First-principles data

compound & space group & system & method & remark & result & measured \\
\hline
Bi2InFeO6 & R3 & - & PBEsol+SOC & - & largest spin moment on one atom 3.920 μB; largest orbital moment on one atom, in size 0.019 μB & - \\
MgMnIn$_4$S$_8$ (magnesium manganese indium sulfide) & R3m & - & AM05 & not the ground state & largest spin moment on one atom 4.326 μB & - \\
trirutile Ta$_2$NiO$_6$ & - & - & GAM & - & largest spin moment on one atom 1.549 μB & ordered moment 1.6 μB (for Ni, 1.5 K, neutron powder diffraction) \\
Fe-Pd-Zn compound FePd$_2$Zn & - & (110) film, approximately 8 Å thick, with In on the outermost Zn sites & DFT (r2SCAN) & - & largest spin moment on one atom 3.304 μB & - \\
HfV$_2$MoO$_6$ (hafnium vanadium molybdenum oxide) & R3 & - & r2SCAN-L & - & largest spin moment on one atom 1.890 μB & - \\
Ca$_2$Cr$_3$O$_8$ (calcium chromium oxide) & C2/m & (110) facet, 5.1 Å thick layer & DFT-PBEsol & doubtful & largest spin moment on one atom 2.444 μB & - \\
Sr$_3$IrO$_6$ (strontium iridium oxide) & P2$_1$/c & - & SOGGA & not the ground state & largest spin moment on one atom 1.539 μB & - \\
Cs$_2$NaTiBr$_6$ (cesium sodium titanium bromide) & Fm-3m & (110) facet, 15.4 Å thick layer & hybrid DFT (HSE06) & - & largest spin moment on one atom 0.915 μB & - \\
CrBa$_2$O$_3$F(100) surface & P4/nmm & 9.8 Å thick layer & WC & - & largest spin moment on one atom 2.799 μB & - \\
NaMn$_3$O$_6$ (sodium manganese oxide) & C2/m & (010) facet, 4.2 Å thick layer & r2SCAN+rVV10 & - & largest spin moment on one atom 2.922 μB & - \\
La2ZnIrO6 & P21/c & (010) surface, 8.6 Å film & HSE12s & - & largest spin moment on one atom 0.601 μB & - \\
CuRhF$_6$ (copper rhodium fluoride) & P-31c & - & DFT (r2SCAN) & - & largest spin moment on one atom 0.999 μB & - \\
β-NiC$_2$O$_4$ & - & - & MS1 & not the ground state & largest spin moment on one atom 1.740 μB & - \\
KMnF$_3$ (potassium manganese fluoride) & - & (100) film, approximately 9 Å thick, with Cl on the outermost F sites & hybrid DFT (HSE06) & - & largest spin moment on one atom 4.445 μB & - \\
LiNbO3-type ZnGeO3 & R3c & Fe substituting for Zn, 1 in 8 & DFT (r2SCAN) & - & largest spin moment on one atom 3.547 μB & - \\
MnSnIn4S8 & R3m & - & HSE12 & not the ground state & largest spin moment on one atom 4.053 μB & - \\
NaSmTe$_2$ (sodium samarium telluride) & R-3m & - & HISS & - & largest spin moment on one atom 5.074 μB & - \\
BaCeI$_4$ (barium cerium iodide) & C2/c & - & DFT-PBEsol & - & largest spin moment on one atom 1.079 μB; density of states within about 0.4 eV of the Fermi level 1.235 states/eV per atom; spin polarisation near the Fermi level 83.14 % & - \\
K2VBr6 & C2/m & (110) surface, 11.7 Å film & r2SCAN+D3(BJ)-ATM & - & largest spin moment on one atom 1.083 μB & - \\
CrVO4-type PVO$_4$ & Cmcm & - & EV93 & not the ground state & largest spin moment on one atom 1.904 μB & ordered moment 0.8 μB (for V, at 2 K, by neutron diffraction, on a powder) \\
glaserite-type Ru$_2$NaRb$_3$O$_8$ & - & - & DFT (r2SCAN) & - & largest spin moment on one atom 0.904 μB & - \\
Cs$_2$SnHgBr$_6$ (cesium tin mercury bromide) & Fm-3m & neutral Sn self-interstitial (Sn$_{\mathrm{i}}$), 40-atom host supercell & Hartree-Fock & - & largest spin moment on one atom 0.799 μB & - \\
RbFeO6I & P312 & - & LAK & - & largest spin moment on one atom 1.852 μB & - \\
MnAu2Ag & I-4m2 & (100) surface, 4.0 Å film & DFT (LDA) & - & largest spin moment on one atom 4.092 μB & - \\